First-principles data

PbZr2GeS6Se2 [Cm] / vdW-DF3-opt1 / volume: 23.1 Å^3/atom
cubic BaSi2, +1.2% biaxial strain in the (001) plane / DFT (r2SCAN) / volume: 25.9 Å^3/atom; vs observed: unstrained BaSi2 (P-3m1): volume 25.20 Å³/atom (diffraction)
ruthenium nitride RuN2 [Pnnm], +4.5% uniaxial strain along [001] / hybrid DFT (HSE06) / volume: 9.1 Å^3/atom
Ir-Rh-Pt compound IrRhPt10 [I4/mmm] / hybrid DFT (HSE06) / volume: 14.9 Å^3/atom
kotulskite (PdTe) [P63/mmc], +0.5% biaxial strain in the (0001) plane / TPSS / volume: 21.8 Å^3/atom; vs observed: unstrained PdTe (P63/mmc): volume 21.17 Å³/atom (diffraction)
cesium strontium fluoride Cs2SrF4 [I4/mmm], -0.5% biaxial strain in the (001) plane / PBEsol+D3(BJ) / volume: 21.9 Å^3/atom
Hf3TiAl2C2 [P3m1] / DFT (r2SCAN) / volume: 15.9 Å^3/atom
InCu2BS4 [I-4] / PET-OMAD-S (machine-learned potential) / volume: 17.1 Å^3/atom
La-In compound La3In2 [Immm] / DFT-PBEsol / volume: 30.6 Å^3/atom
CdAu2SiSe2Te2 [C2] / DFT-PBEsol / volume: 26.0 Å^3/atom
ordered Sr0.5Ca0.5AuSb [Cm] / hybrid DFT (HSE06) / volume: 27.6 Å^3/atom
ordered Sn0.25Ge0.75C2 [P3m1] / GFN1-xTB (tight binding) / volume: 10.3 Å^3/atom
Sc-Co-Pb compound ScCo2Pb [Fm-3m] / DFT (r2SCAN) / volume: 15.7 Å^3/atom
zirconium gold germanide ZrAuGe2 [P4/mmm] / DFT-PBEsol / volume: 17.4 Å^3/atom
strontium yttrium oxide Sr3Y2O6 [I4/mmm] / DFT-PBEsol / volume: 16.7 Å^3/atom
rhombohedral perovskite AlLaO3, -3% biaxial strain in the (0001) plane / DFT (r2SCAN) / volume: 10.4 Å^3/atom; vs observed: unstrained AlLaO3 (R-3c): volume 10.85 Å³/atom (diffraction)
Cs3BrI2 [P-3m1] / SevenNet-l3i5 (machine-learned potential) / volume: 57.2 Å^3/atom
CuNb5 [Cmmm] / PET-OMat-S (machine-learned potential) / volume: 17.5 Å^3/atom
Au-In compound AuIn2 [P4/nmm] / DFT (r2SCAN) / volume: 23.1 Å^3/atom; vs observed: AuIn2 (Fm-3m): volume 22.91 Å³/atom (diffraction)
cubic double perovskite TaAlSr2O6, +3% biaxial strain in the (110) plane / DFT (r2SCAN) / volume: 12.3 Å^3/atom
full-Heusler AlCo2Mn, +1.2% biaxial strain in the (111) plane / DFT (r2SCAN) / volume: 11.6 Å^3/atom
BiMoN3 [Cmcm], -3% biaxial strain in the (001) plane / DFT-PBEsol / volume: 13.6 Å^3/atom
gadolinium iron silicide GdFe2Si2 [I4/mmm] / PET-OMat-S (machine-learned potential) / volume: 15.2 Å^3/atom
TaTi3CN3 [P4/mmm] / DFT-PBEsol / volume: 9.8 Å^3/atom
ordered La3As1.5P0.5 [Cm], +1% uniaxial strain along [100] / DFT (r2SCAN) / volume: 33.8 Å^3/atom
lanthanum tantalum oxide LaTaO4 [C2/c] / hybrid DFT (HSE06) / volume: 13.8 Å^3/atom; vs observed: LaTaO4 (Cmc21): volume 13.61 Å³/atom (diffraction)
aluminum antimonide AlSb [P4_2/mnm] / SCAN+rVV10 / volume: 30.7 Å^3/atom; vs observed: AlSb (F-43m): volume 28.86 Å³/atom (diffraction)
Fr4Au4Se3S [Imm2], at 4.5 GPa / PET-MAD-S 1.6 (machine-learned potential) / volume: 30.7 Å^3/atom
MgCd2S2Te [P3m1], +3% biaxial strain in the (0001) plane / hybrid DFT (HSE06) / volume: 28.7 Å^3/atom
SnSO [P2_12_12] / r2SCAN+rVV10 / volume: 18.7 Å^3/atom
CuGaSi2O6 [R32] / DFT-PBEsol / volume: 8.4 Å^3/atom
TiWN [Imma] / PET-MAD-S 1.6 (machine-learned potential) / volume: 12.0 Å^3/atom